Relaxed structures from a DFT study of Be on Zr's site in Pb2ZrTiO6 (R3m)

They can include metastable forms and reference structures, such as a clean host or a free molecule. Learned potentials proposed many of the starting structures, and made any amorphous part.

A periodic cell (BeO36Pb12Ti6Zr5, charge -2), relaxed in r2SCAN with forces of up to 0.24 eV/Å left:
60
Lattice="5.7339 -6.621 -4.7477 -2.867 8.2762 -4.7477 5.7339 6.621 4.7477" pbc="T T T"
O 3.061 0.099 -7.635
O 4.374 2.519 -7.629
Ti 2.793 1.652 -6.261
O 4.416 0.893 -5.363
Pb 5.463 3.5 -5.293
O 7.13 5.624 -5.345
O 1.477 5.741 -5.25
O 4.384 5.686 -5.272
O 5.846 -1.77 -5.151
O 2.987 3.255 -5.246
Zr 5.658 0.049 -3.997
Zr 8.548 5.05 -4.023
Zr 2.791 4.952 -3.907
O 4.504 4.086 -2.905
Pb -0.17 7.129 -2.852
O 3.071 -3.283 -2.849
O 7.275 -0.942 -2.848
O 5.954 1.681 -2.787
O 7.331 9.037 -2.848
O 4.386 -0.893 -2.724
O 0.198 1.607 -2.677
Pb 8.366 1.825 -2.691
O 7.34 4.046 -2.726
O 3.089 6.606 -2.738
O 1.655 8.967 -2.742
O 4.439 9.023 -2.655
Pb 5.472 -3.073 -2.563
O 1.563 3.971 -2.625
Pb 5.501 6.711 -2.571
Pb 2.666 1.741 -2.273
Ti 5.705 3.354 -1.67
Ti 2.758 -1.72 -1.617
Ti -0.084 3.379 -1.595
Ti 8.534 -1.59 -1.546
Ti 2.838 8.214 -1.506
O 2.919 -0.186 -0.521
O 8.648 -0.102 -0.477
O 4.516 2.449 -0.55
O 10.177 2.392 -0.49
O 7.305 2.545 -0.516
O 5.893 4.925 -0.54
O 4.471 7.444 -0.5
O 7.295 7.38 -0.509
O 4.427 12.239 -0.535
O 1.624 7.311 -0.418
O 3.027 9.777 -0.372
Pb 5.434 9.921 -0.38
Pb 5.26 0.184 -0.292
O 1.495 2.392 -0.341
Pb 8.313 4.878 -0.333
Pb 2.601 4.888 -0.164
Pb 0.065 0.331 -0.143
Zr 8.577 1.617 0.791
Zr 5.694 6.581 0.894
Be 2.086 2.096 1.093
Pb 5.174 3.116 1.852
O 2.845 3.208 1.873
O 4.279 5.574 1.906
O 7.322 5.657 1.853
O 4.454 10.651 1.909

A periodic cell (BeO36Pb12Ti6Zr5), relaxed in r2SCAN with forces of up to 0.20 eV/Å left:
60
Lattice="5.7339 -6.621 -4.7477 -2.867 8.2762 -4.7477 5.7339 6.621 4.7477" pbc="T T T"
O 4.218 2.643 -7.505
Ti 2.945 1.656 -6.223
O 1.507 5.701 -5.42
O 5.679 -1.696 -5.329
O 4.369 0.867 -5.29
O 4.373 5.639 -5.308
O 7.191 5.77 -5.332
O 2.748 3.231 -5.198
Pb 0.128 3.277 -4.862
Pb 2.959 -1.619 -4.849
Pb 5.783 3.36 -4.723
Pb 2.178 8.556 -4.474
Zr 8.697 5.045 -3.964
Zr 5.825 -0.016 -3.88
Zr 2.913 4.949 -3.931
O 2.643 6.882 -3.116
O 3.92 9.15 -3.14
O 7.246 -1.104 -2.908
O 4.298 -0.873 -2.893
O 5.979 1.758 -2.938
O 1.265 4.223 -2.918
O 7.051 4.251 -2.925
O 8.691 6.741 -2.864
Be -0.123 9.965 -2.874
O 4.313 4.007 -2.791
O 7.138 8.972 -2.823
O 1.194 9.137 -2.671
Pb 5.809 -3.258 -2.525
Pb 8.78 1.713 -2.547
Pb 0.049 6.577 -2.462
Pb 6.005 6.676 -2.531
Pb 2.984 1.603 -2.31
Ti 2.91 -1.827 -1.616
Ti 0.021 3.31 -1.574
Ti 5.941 3.342 -1.556
Ti 8.601 -1.642 -1.494
Ti 2.904 8.242 -1.444
O 1.473 2.503 -0.708
O 7.433 2.633 -0.705
O 4.384 7.478 -0.69
O 3.093 -0.141 -0.551
O 8.53 -0.05 -0.597
O 4.674 2.215 -0.576
O 10.174 2.293 -0.568
O 1.554 7.266 -0.602
O 7.242 7.318 -0.595
O 5.765 4.888 -0.524
O 2.832 9.866 -0.537
O 4.436 12.333 -0.538
Pb 0.409 0.339 -0.02
Pb 2.841 4.575 -0.002
Zr 8.605 1.589 0.77
Zr 5.773 6.546 0.857
O 8.676 3.372 1.791
O 4.229 5.67 1.849
O 5.773 8.358 1.774
O 2.959 3.228 1.887
O 7.3 5.762 1.929
O 4.263 10.594 1.914
Pb 5.437 3.255 2.179

A periodic cell (BeO36Pb12Ti6Zr5), relaxed in r2SCAN with forces of up to 0.21 eV/Å left:
60
Lattice="5.7339 -6.621 -4.7477 -2.867 8.2762 -4.7477 5.7339 6.621 4.7477" pbc="T T T"
O 4.314 2.559 -7.583
Ti 2.954 1.712 -6.223
O 5.788 -1.66 -5.306
O 4.288 0.797 -5.308
O 2.895 3.312 -5.217
O 1.344 5.638 -5.23
O 7.046 5.702 -5.244
O 4.194 5.903 -5.234
Pb 5.882 3.209 -4.94
Pb 0.232 3.309 -4.752
Zr 5.708 0.005 -3.877
Zr 2.948 4.989 -3.8
O 7.285 -0.709 -2.864
O 5.704 1.778 -2.873
O 7.105 4.085 -2.878
O 8.576 6.66 -2.869
O 2.599 6.855 -2.886
O 4.045 9.079 -2.89
O 4.284 -0.989 -2.825
O 1.401 4.062 -2.79
O 7.229 9.035 -2.784
O 4.342 4.141 -2.663
Pb 0.05 6.538 -2.47
Pb 6.121 6.606 -2.521
Pb 5.754 -3.314 -2.407
Pb 8.599 1.436 -2.441
Pb 2.826 1.621 -2.213
Ti 5.872 3.379 -1.602
Ti 2.896 -1.748 -1.517
Ti 8.603 -1.745 -1.486
Ti -0.002 3.253 -1.442
Ti 3.012 8.173 -1.439
O 2.685 9.899 -0.665
O 2.747 -0.17 -0.633
O 8.564 -0.021 -0.557
O 7.102 2.409 -0.553
O 5.925 4.986 -0.576
O 1.328 7.587 -0.641
O 4.254 12.306 -0.609
O 10.029 2.482 -0.508
O 4.212 2.634 -0.46
O 7.203 7.493 -0.542
O 4.277 7.427 -0.447
O 1.428 2.456 -0.347
Pb 5.686 0.014 -0.135
Pb 0.37 0.067 -0.024
Pb 2.833 4.781 0.002
Pb 8.618 4.903 -0.046
O 4.034 1.748 0.729
Zr 2.971 11.529 0.798
Zr 8.625 1.559 0.866
Zr 5.784 6.569 0.896
Be 2.356 2.032 1.123
O 8.506 3.33 1.831
O 7.275 5.664 1.842
O 2.514 3.433 1.946
O 4.255 5.644 1.897
O 4.424 10.667 1.89
O 5.852 8.301 2.007
Pb 5.819 3.273 2.18

A periodic cell (BeO36Pb12Ti6Zr5, charge -1, atomic moments summing to 0.9 μB), relaxed in r2SCAN with forces of up to 0.21 eV/Å left:
60
Lattice="5.7339 -6.621 -4.7477 -2.867 8.2762 -4.7477 5.7339 6.621 4.7477" pbc="T T T"
O 4.091 2.361 -7.464
Ti 2.875 1.656 -6.195
Pb 5.987 3.448 -5.387
O 5.535 -1.636 -5.303
O 4.284 5.677 -5.335
O 2.663 3.272 -5.218
O 1.292 5.712 -5.178
O 7.012 5.737 -5.203
Pb 3.121 -1.546 -5.072
O 4.095 0.765 -5.106
Pb 0.243 3.446 -5.105
Zr 8.605 5.027 -3.95
Zr 5.8 0.032 -3.93
Zr 2.937 5.005 -3.934
O 7.179 -1.068 -2.903
O 4.203 -1.008 -2.888
O 1.275 4.057 -2.869
O 1.353 9.145 -2.87
Pb 6.252 -3.425 -2.822
O 7.027 3.998 -2.805
O 2.657 6.704 -2.818
Pb 0.203 7.065 -2.812
O 4.153 8.989 -2.833
O 7.063 8.954 -2.753
O 4.182 3.99 -2.666
O 5.513 1.558 -2.57
Pb 8.844 1.818 -2.583
O 8.4 6.571 -2.642
Pb 5.952 6.783 -2.569
Pb 3.061 1.768 -2.297
Ti 3.011 -1.678 -1.61
Ti 0.018 3.446 -1.634
Ti 5.794 3.374 -1.598
Ti 8.613 -1.584 -1.525
Ti 2.93 8.268 -1.528
O 2.796 -0.103 -0.58
O 1.273 7.565 -0.568
O 2.717 9.925 -0.552
O 8.477 -0.042 -0.543
O 1.201 2.535 -0.474
O 9.871 2.563 -0.51
O 5.59 4.918 -0.49
O 6.99 7.483 -0.509
O 4.219 12.454 -0.485
O 6.969 2.426 -0.398
O 4.128 7.416 -0.441
O 4.182 2.475 -0.311
Pb 0.517 0.294 -0.203
Pb 5.665 0.348 -0.177
Pb 3.103 4.799 -0.174
Zr 8.63 1.653 0.806
Zr 5.748 6.634 0.862
Be 3.619 2.097 1.115
O 2.858 3.179 1.945
O 4.173 5.634 1.895
O 7.144 5.652 1.938
O 4.184 10.6 1.946
O 8.416 3.241 2.083
O 5.534 8.252 2.071
Pb 6.044 3.52 2.208

A periodic cell (BeO36Pb12Ti6Zr5), relaxed in HSE06 with forces of up to 0.17 eV/Å left:
60
Lattice="5.7339 -6.621 -4.7477 -2.867 8.2762 -4.7477 5.7339 6.621 4.7477" pbc="T T T"
O 3.159 0.319 -7.874
O 1.833 2.559 -7.878
O 4.57 2.55 -7.365
Ti 2.89 1.671 -6.125
O 5.657 -1.698 -5.277
O 4.255 0.781 -5.273
O 2.809 3.285 -5.269
O 1.39 5.791 -5.315
O 4.318 5.768 -5.28
O 7.163 5.783 -5.318
Pb 2.887 -1.637 -4.78
Pb 5.728 3.384 -4.658
Pb -2.196 8.722 -4.39
Zr 8.606 5.058 -3.959
Zr 2.784 4.979 -3.852
Zr 5.757 -0.017 -3.836
O 7.202 -1.024 -2.864
O 5.784 1.772 -2.891
O 4.384 4.177 -2.896
O 7.129 4.192 -2.872
O 2.812 6.746 -2.874
O 4.26 9.068 -2.895
O 4.195 -0.805 -2.812
O 1.343 4.031 -2.809
O 1.483 9.159 -2.784
Be 0.155 9.979 -2.818
Pb 8.667 1.681 -2.517
Pb 5.529 6.508 -2.471
Pb 5.815 -3.186 -2.398
Pb 0.075 6.818 -2.425
Pb 2.838 1.591 -2.218
Ti 2.803 -1.831 -1.583
Ti -0.141 3.408 -1.566
Ti 8.596 -1.637 -1.456
Ti 5.767 3.294 -1.494
Ti 2.85 8.275 -1.433
O 4.353 2.491 -0.657
O 9.883 2.555 -0.71
O 7.18 7.441 -0.68
O 4.328 12.205 -0.692
O 2.486 -0.164 -0.587
O 8.591 -0.007 -0.623
O 1.141 2.305 -0.574
O 5.671 4.975 -0.62
O 4.29 7.446 -0.612
O 7.143 2.488 -0.538
O 1.413 7.457 -0.545
O 2.871 9.888 -0.504
Pb 5.676 9.874 -0.036
Pb 5.53 0.215 0.085
Pb 2.892 4.525 0.073
Zr 8.63 1.619 0.782
Zr 5.682 6.553 0.858
O 8.717 3.381 1.796
O 7.205 5.639 1.78
O 4.18 5.651 1.826
O 5.589 8.33 1.786
O 4.369 10.746 1.816
O 2.975 3.243 1.957
Pb 5.574 3.247 2.238

A periodic cell (BeO36Pb12Ti6Zr5, charge -1, net moment 1 μB), relaxed in HSE06 with forces of up to 0.13 eV/Å left:
60
Lattice="5.7339 -6.621 -4.7477 -2.867 8.2762 -4.7477 5.7339 6.621 4.7477" pbc="T T T"
O 3.068 0.214 -7.705
O 1.701 2.516 -7.714
O 4.489 2.526 -7.492
Ti 2.848 1.659 -6.167
O 5.661 -1.672 -5.304
O 4.296 0.834 -5.294
O 2.852 3.303 -5.289
O 1.43 5.783 -5.346
O 4.324 5.763 -5.287
O 7.155 5.767 -5.314
Pb 2.919 -1.647 -4.75
Pb 5.688 3.372 -4.675
Zr 5.788 -0.013 -3.853
Zr 2.789 4.999 -3.866
Zr 8.596 5.077 -3.93
O 7.22 -1.024 -2.869
O 4.221 -0.836 -2.874
O 5.765 1.763 -2.884
O 1.305 4.06 -2.871
O 4.372 4.182 -2.89
O 7.101 4.163 -2.893
O 2.824 6.755 -2.878
O 4.214 9.085 -2.897
Be 0.085 9.951 -2.879
O 1.419 9.13 -2.794
Pb 8.714 1.741 -2.483
Pb 5.551 6.521 -2.454
Pb 5.816 -3.268 -2.399
Pb -0.023 6.897 -2.443
Pb 2.892 1.607 -2.234
Ti 2.82 -1.784 -1.558
Ti -0.089 3.414 -1.551
Ti 8.587 -1.619 -1.455
Ti 5.813 3.303 -1.5
Ti 2.856 8.263 -1.443
O 2.705 -0.129 -0.618
O 8.594 -0.015 -0.603
O 1.261 2.433 -0.616
O 4.395 2.507 -0.641
O 7.194 2.513 -0.568
O 9.965 2.508 -0.649
O 5.715 4.988 -0.623
O 1.427 7.459 -0.551
O 4.298 7.456 -0.603
O 7.187 7.457 -0.603
O 4.342 12.281 -0.62
O 2.868 9.904 -0.548
Pb 5.672 9.872 -0.021
Pb 5.425 0.214 0.061
Pb 2.881 4.478 0.067
Pb 0.549 0.4 0.17
Zr 8.631 1.602 0.838
Zr 5.692 6.541 0.877
O 8.684 3.387 1.802
O 4.194 5.627 1.842
O 7.22 5.668 1.82
O 5.612 8.316 1.809
O 4.32 10.665 1.824
O 2.954 3.215 1.95
Pb 5.544 3.206 2.28

A periodic cell (BeO36Pb12Ti6Zr5, charge -2), relaxed in HSE06:
60
Lattice="5.7339 -6.621 -4.7477 -2.867 8.2762 -4.7477 5.7339 6.621 4.7477" pbc="T T T"
O 4.377 2.505 -7.551
Ti 2.848 1.653 -6.199
O 1.427 5.752 -5.357
O 5.683 -1.649 -5.344
O 4.296 0.85 -5.304
O 2.869 3.305 -5.305
O 7.132 5.748 -5.321
O 4.315 5.762 -5.316
Pb 2.906 -1.656 -4.756
Pb 5.724 3.36 -4.699
Zr 5.792 -0.023 -3.874
Zr 2.839 5.019 -3.883
Zr 8.618 5.085 -3.932
O 7.233 -1.017 -2.881
O 4.238 -0.885 -2.918
O 5.775 1.751 -2.895
O 1.306 4.094 -2.928
O 7.122 4.111 -2.924
O 4.398 4.177 -2.898
O 2.77 6.77 -2.898
O 8.681 6.757 -2.862
O 4.163 9.104 -2.891
O 7.29 9.095 -2.868
Be -0.006 9.918 -2.932
O 1.34 9.122 -2.82
Pb 8.683 1.837 -2.475
Pb 0.004 6.906 -2.455
Pb 2.684 11.464 -2.457
Pb 5.918 -3.367 -2.438
Pb 5.72 6.596 -2.42
Pb 2.884 1.613 -2.242
Ti 2.879 -1.765 -1.557
Ti 8.589 -1.595 -1.466
Ti 5.808 3.323 -1.522
Ti -0.042 3.398 -1.548
Ti 2.883 8.251 -1.473
O 2.857 -0.125 -0.667
O 1.319 2.517 -0.667
O 8.602 -0.024 -0.586
O 4.411 2.537 -0.641
O 7.205 2.521 -0.607
O 10 2.502 -0.626
O 5.769 5.001 -0.636
O 1.425 7.464 -0.574
O 4.301 7.452 -0.612
O 7.165 7.461 -0.583
O 2.844 9.901 -0.586
O 4.321 12.343 -0.611
Pb 5.337 0.216 0.014
Pb 0.429 0.298 -0.005
Pb 2.864 4.471 0.035
Pb 5.745 9.904 -0.026
Zr 8.617 1.599 0.862
Zr 5.691 6.546 0.893
O 8.615 3.391 1.79
O 7.233 5.713 1.828
O 5.647 8.321 1.821
O 4.31 10.637 1.806
O 2.854 3.187 1.924
O 4.216 5.591 1.857

A periodic cell (BeO36Pb12Ti6Zr5, charge -1, net moment 1 μB), relaxed in HSE06 with forces of up to 0.10 eV/Å left:
60
Lattice="5.7339 -6.621 -4.7477 -2.867 8.2762 -4.7477 5.7339 6.621 4.7477" pbc="T T T"
O 3.057 0.22 -7.734
O 1.692 2.517 -7.742
O 4.468 2.528 -7.485
Ti 2.864 1.66 -6.176
O 1.413 5.758 -5.351
O 5.667 -1.673 -5.322
O 4.279 0.825 -5.3
O 2.848 3.295 -5.3
O 4.314 5.768 -5.307
O 7.149 5.762 -5.328
Pb 2.9 -1.647 -4.766
Pb 5.727 3.374 -4.69
Zr 8.616 5.074 -3.953
Zr 5.777 -0.02 -3.865
Zr 2.815 5.003 -3.877
O 7.217 -1.018 -2.881
O 4.219 -0.856 -2.88
O 5.78 1.763 -2.903
O 1.319 4.061 -2.883
O 4.396 4.186 -2.903
O 7.127 4.152 -2.909
O 2.786 6.759 -2.894
O 4.203 9.089 -2.905
Be 0.07 9.953 -2.888
O 1.404 9.142 -2.804
Pb 8.671 1.753 -2.492
Pb 5.624 6.543 -2.458
Pb 0.029 6.882 -2.451
Pb 5.874 -3.292 -2.426
Pb 2.858 1.603 -2.239
Ti 2.847 -1.795 -1.573
Ti -0.093 3.406 -1.562
Ti 8.594 -1.615 -1.465
Ti 5.793 3.306 -1.519
Ti 2.871 8.259 -1.461
O 4.391 2.516 -0.657
O 9.945 2.528 -0.67
O 4.326 12.281 -0.656
O 2.7 -0.143 -0.624
O 8.6 -0.011 -0.618
O 1.239 2.417 -0.626
O 7.179 2.501 -0.591
O 5.732 4.989 -0.64
O 4.296 7.439 -0.625
O 1.421 7.462 -0.568
O 7.171 7.452 -0.639
O 2.865 9.897 -0.564
Pb 5.407 0.222 0.046
Pb 5.719 9.883 -0.026
Pb 2.875 4.492 0.057
Pb 0.547 0.368 0.16
Zr 8.626 1.601 0.818
Zr 5.688 6.544 0.873
O 8.653 3.386 1.78
O 4.198 5.611 1.829
O 7.221 5.684 1.805
O 5.619 8.32 1.796
O 4.34 10.68 1.802
O 2.904 3.217 1.941
Pb 5.569 3.213 2.273

A periodic cell (BeO36Pb12Ti6Zr5), relaxed in DD-RSH-CAM:
60
Lattice="5.7339 -6.621 -4.7477 -2.867 8.2762 -4.7477 5.7339 6.621 4.7477" pbc="T T T"
O 3.16 0.32 -7.886
O 1.839 2.564 -7.893
O 4.572 2.552 -7.368
Ti 2.893 1.674 -6.129
O 5.663 -1.698 -5.292
O 4.261 0.789 -5.283
O 2.822 3.284 -5.277
O 1.385 5.783 -5.328
O 4.316 5.78 -5.286
O 7.168 5.784 -5.322
Pb 2.887 -1.629 -4.766
Pb 5.723 3.387 -4.639
Pb -2.183 8.724 -4.376
Zr 8.609 5.061 -3.958
Zr 5.757 -0.016 -3.831
Zr 2.781 4.978 -3.85
O 7.207 -1.023 -2.863
O 5.781 1.776 -2.899
O 4.389 4.188 -2.904
O 7.127 4.186 -2.888
O 2.803 6.748 -2.877
O 4.251 9.069 -2.919
O 4.194 -0.823 -2.831
O 1.334 4.028 -2.822
O 1.482 9.161 -2.761
Be 0.155 9.98 -2.786
Pb 8.66 1.679 -2.497
Pb 5.533 6.517 -2.454
Pb 5.809 -3.179 -2.37
Pb 0.067 6.814 -2.398
Pb 2.846 1.596 -2.18
Ti 2.796 -1.833 -1.584
Ti -0.144 3.407 -1.569
Ti 5.776 3.296 -1.501
Ti 8.599 -1.635 -1.45
Ti 2.845 8.273 -1.431
O 4.37 2.511 -0.665
O 9.879 2.561 -0.715
O 7.192 7.451 -0.684
O 4.323 12.204 -0.696
O 2.46 -0.174 -0.605
O 8.605 -0.004 -0.63
O 1.118 2.284 -0.596
O 7.151 2.488 -0.554
O 5.683 4.979 -0.635
O 4.29 7.44 -0.627
O 1.417 7.455 -0.548
O 2.884 9.885 -0.512
Pb 5.676 9.863 -0.024
Pb 5.529 0.228 0.112
Pb 2.897 4.51 0.098
Zr 8.634 1.624 0.778
Zr 5.678 6.546 0.853
O 8.696 3.383 1.794
O 4.181 5.64 1.821
O 7.201 5.636 1.773
O 5.577 8.323 1.773
O 4.372 10.742 1.813
O 2.975 3.241 1.975
Pb 5.576 3.237 2.264

A periodic cell (BeO36Pb12Ti6Zr5, charge -1, net moment 1 μB), relaxed in DD-RSH-CAM:
60
Lattice="5.7339 -6.621 -4.7477 -2.867 8.2762 -4.7477 5.7339 6.621 4.7477" pbc="T T T"
O 3.069 0.22 -7.712
O 1.711 2.524 -7.729
O 4.498 2.522 -7.486
Ti 2.846 1.662 -6.166
O 1.424 5.776 -5.355
O 5.665 -1.672 -5.313
O 4.292 0.836 -5.303
O 2.855 3.303 -5.297
O 4.321 5.772 -5.298
O 7.157 5.768 -5.315
Pb 2.919 -1.639 -4.737
Pb 5.685 3.377 -4.654
Zr 2.783 5 -3.863
Zr 8.597 5.083 -3.924
Zr 5.79 -0.016 -3.85
O 7.228 -1.023 -2.87
O 4.222 -0.847 -2.887
O 5.77 1.768 -2.895
O 1.303 4.056 -2.878
O 4.378 4.193 -2.903
O 7.103 4.157 -2.898
O 2.818 6.758 -2.884
O 4.212 9.083 -2.913
O 1.424 9.137 -2.78
Be 0.089 9.949 -2.847
Pb 8.709 1.736 -2.46
Pb 5.808 -3.26 -2.373
Pb 5.549 6.524 -2.438
Pb -0.023 6.895 -2.417
Pb 2.681 11.479 -2.441
Pb 2.893 1.607 -2.2
Ti 2.815 -1.792 -1.562
Ti -0.095 3.421 -1.559
Ti 8.591 -1.617 -1.453
Ti 5.816 3.303 -1.505
Ti 2.851 8.26 -1.444
O 4.405 2.516 -0.655
O 9.954 2.526 -0.66
O 2.687 -0.145 -0.637
O 8.607 -0.013 -0.608
O 1.241 2.425 -0.638
O 7.19 2.508 -0.578
O 5.713 4.989 -0.633
O 4.293 7.445 -0.617
O 1.425 7.461 -0.555
O 7.185 7.462 -0.616
O 2.878 9.896 -0.553
O 4.333 12.278 -0.63
Pb 5.675 9.863 -0.008
Pb 5.434 0.223 0.086
Pb 2.886 4.462 0.09
Pb 0.573 0.418 0.182
Zr 8.633 1.605 0.834
Zr 5.689 6.533 0.878
O 8.673 3.387 1.798
O 4.195 5.618 1.838
O 7.221 5.663 1.809
O 5.595 8.313 1.79
O 4.329 10.675 1.819
O 2.957 3.21 1.962

A periodic cell (BeO36Pb12Ti6Zr5, charge -2), relaxed in DD-RSH-CAM with forces of up to 0.12 eV/Å left:
60
Lattice="5.7339 -6.621 -4.7477 -2.867 8.2762 -4.7477 5.7339 6.621 4.7477" pbc="T T T"
O 4.381 2.504 -7.552
Ti 2.852 1.655 -6.204
O 1.427 5.754 -5.368
O 5.693 -1.649 -5.347
O 4.298 0.851 -5.311
O 2.869 3.305 -5.312
O 7.137 5.747 -5.324
O 4.313 5.765 -5.32
Pb 2.912 -1.653 -4.738
Pb 5.719 3.356 -4.679
Zr 5.8 -0.029 -3.87
Zr 2.832 5.023 -3.88
Zr 8.622 5.089 -3.923
O 7.242 -1.014 -2.881
O 4.243 -0.889 -2.931
O 5.777 1.751 -2.904
O 1.302 4.092 -2.936
O 7.118 4.113 -2.926
O 4.397 4.176 -2.911
O 2.769 6.774 -2.903
O 8.679 6.761 -2.866
O 4.162 9.095 -2.902
O 7.295 9.098 -2.875
Be -0.005 9.917 -2.905
O 1.337 9.119 -2.819
Pb 8.686 1.833 -2.452
Pb 5.911 -3.361 -2.41
Pb 5.718 6.604 -2.396
Pb -0.002 6.902 -2.428
Pb 2.686 11.456 -2.43
Pb 2.884 1.616 -2.237
Ti 2.875 -1.763 -1.562
Ti 8.591 -1.596 -1.465
Ti 5.809 3.323 -1.524
Ti -0.043 3.405 -1.55
Ti 2.879 8.253 -1.475
O 2.857 -0.125 -0.692
O 1.318 2.514 -0.69
O 4.409 2.534 -0.666
O 8.606 -0.026 -0.588
O 7.208 2.521 -0.619
O 10 2.504 -0.633
O 5.763 5.002 -0.644
O 4.294 7.446 -0.624
O 1.422 7.462 -0.583
O 7.17 7.464 -0.597
O 2.845 9.899 -0.592
O 4.319 12.346 -0.618
Pb 5.332 0.223 0.036
Pb 0.435 0.311 0.015
Pb 5.739 9.899 -0.01
Pb 2.863 4.452 0.058
Zr 8.615 1.598 0.868
Zr 5.687 6.544 0.891
O 8.614 3.392 1.79
O 7.231 5.712 1.812
O 5.645 8.32 1.804
O 4.315 10.641 1.807
O 2.858 3.184 1.927
O 4.212 5.593 1.855

A periodic cell (BeO36Pb12Ti6Zr5, charge -1, net moment 1 μB), relaxed in DD-RSH-CAM with forces of up to 0.14 eV/Å left:
60
Lattice="5.7339 -6.621 -4.7477 -2.867 8.2762 -4.7477 5.7339 6.621 4.7477" pbc="T T T"
O 3.057 0.22 -7.735
O 1.696 2.522 -7.749
O 4.472 2.526 -7.49
Ti 2.871 1.664 -6.179
O 1.412 5.765 -5.36
O 5.677 -1.672 -5.325
O 4.284 0.826 -5.307
O 2.852 3.297 -5.306
O 4.315 5.773 -5.311
O 7.147 5.76 -5.332
Pb 2.9 -1.647 -4.754
Pb 5.721 3.368 -4.668
Zr 5.781 -0.019 -3.86
Zr 2.81 5.006 -3.872
Zr 8.617 5.076 -3.943
O 7.225 -1.016 -2.886
O 4.219 -0.858 -2.892
O 5.778 1.763 -2.908
O 1.321 4.056 -2.89
O 7.118 4.149 -2.917
O 4.394 4.185 -2.913
O 2.785 6.764 -2.902
O 4.201 9.081 -2.925
Be 0.071 9.95 -2.86
O 1.404 9.14 -2.798
Pb 8.668 1.754 -2.472
Pb 5.865 -3.284 -2.397
Pb 5.622 6.544 -2.424
Pb 0.023 6.875 -2.428
Pb 2.86 1.604 -2.223
Ti 2.839 -1.798 -1.578
Ti -0.098 3.413 -1.567
Ti 8.595 -1.618 -1.468
Ti 5.797 3.307 -1.52
Ti 2.865 8.26 -1.463
O 4.393 2.518 -0.673
O 9.944 2.535 -0.678
O 4.321 12.279 -0.663
O 2.685 -0.147 -0.649
O 8.604 -0.015 -0.623
O 1.23 2.41 -0.648
O 7.184 2.498 -0.602
O 5.729 4.989 -0.646
O 4.291 7.44 -0.635
O 1.421 7.459 -0.574
O 7.182 7.46 -0.647
O 2.868 9.895 -0.571
Pb 5.716 9.881 -0.014
Pb 5.417 0.234 0.073
Pb 2.882 4.482 0.08
Pb 0.559 0.378 0.181
Zr 8.63 1.607 0.818
Zr 5.683 6.541 0.868
O 8.647 3.388 1.779
O 4.193 5.608 1.824
O 7.218 5.678 1.789
O 5.616 8.319 1.779
O 4.345 10.682 1.8
O 2.91 3.212 1.947
Pb 5.577 3.206 2.295
